KInSe2 (C2/c): calculated and measured properties

Volume: measured: 31.17 Å³/atom (diffraction) | calculated: LDA 29.76 Å³/atom; HSE06 32.51 Å³/atom; SCAN 31.84 Å³/atom; PBE0 32.54 Å³/atom; r2SCAN 32.17 Å³/atom; PBEsol 31.44 Å³/atom; revPBE 35.47 Å³/atom; PBE 33.42 Å³/atom; r2SCAN+D3 31.33 Å³/atom; RPBE 35.92 Å³/atom; B3LYP 34.24 Å³/atom; BLYP 35.66 Å³/atom; revTPSS 32.51 Å³/atom; r2SCAN+D4 31.67 Å³/atom